| crystal | space group | case | experimental value | functional | remark | result |
|---|---|---|---|---|---|---|
| Li2LaYS4 | No. 119 | - | - | HSE06 | - | calculated band gap Eg 3.06 eV |
| Co4FePtNi12 | No. 2 | -2% uniaxial strain along [100] | - | PBEsol+DMFT | - | highest long-lived on-site d-electron moment in the paramagnetic (PM) phase 2.412 μB; largest equal-time local magnetic moment of any d shell 2.686 μB |
| Cd4HgZnTe6 | No. 156 | - | - | GLLB-SC | - | calculated Eg (direct) 0.723 eV |
| Ni2SiO4 | Fd-3m | +3% biaxial strain in the (001) plane | Ni2SiO4 (Pnma): ordered moment = 2.08 μB (for Ni, the larger of two sites' moments, at 2 K, by neutron diffraction, on a powder) | PBEsol | - | reciprocal of the direction-averaged inverse hole effective mass 1.421 m0; maximum atom-resolved spin moment 1.556 μB; energy difference ΔE with respect to the unstrained lattice 17.46 meV/atom; average in-plane normal stress (+ tensile, − compressive) 9.842 GPa |
| Ba3SrGe2O6 | No. 164 | -2% biaxial strain in the (10-10) plane | - | B1WC | - | calculated band gap Eg 3.24 eV |
| BaBi2Al2O7 | No. 155 | - | - | HSE06 | - | formation enthalpy -2.33 eV per atom |
| MoPtGa | No. 65 | - | - | OFR2 | doubtful: it includes the strain energy of another functional's geometry | formation enthalpy -0.22 eV per atom |
| InGa5AsSb5 | No. 156 | - | - | r2SCAN | - | mean atomic volume 28.8 Å³/atom |
| Pd2GeSi | P21 | on the lattice of Ni2GeSi | - | r2SCAN | - | calculated band gap Eg 0.00 eV |
| Zn3SnSi2O8 | C2/m | - | - | PBEsol | - | mean atomic volume 12.5 Å³/atom |
| C14H24CoN2O15As4 | No. 15 | on the lattice of C14H24CoN2O15P4 | - | PBEsol+SOC | doubtful: the run may have ended in a false, metastable or unconverged electronic or spin state | maximum atom-resolved spin moment 0.976 μB; max. abs. orbital moment on a single atom 0.036 μB |
| Ce2CuRh5B2 | No. 139 | - | - | PBEsol | - | formation enthalpy -0.57 eV per atom |
| rhombohedral perovskite LaAlO3 | - | +2.4% shear strain between [1-100] and [11-20] | - | HSE06 | doubtful | reciprocal of the direction-averaged inverse hole effective mass 1.444 m0 |
| Ag3AuS2 | No. 155 | - | - | MACE-MPA-0 (machine-learned potential) | without LO-TO splitting | highest phonon wavenumber at q = 0 (without LO–TO splitting) 347 cm^-1 |
| Pt7LiCu4 | No. 25 | - | - | PBEsol | - | calculated band gap Eg 0.00 eV |
| GaMnIr2 | P4/mmm | spins parallel | - | PBEsol | - | calculated band gap Eg 0.00 eV |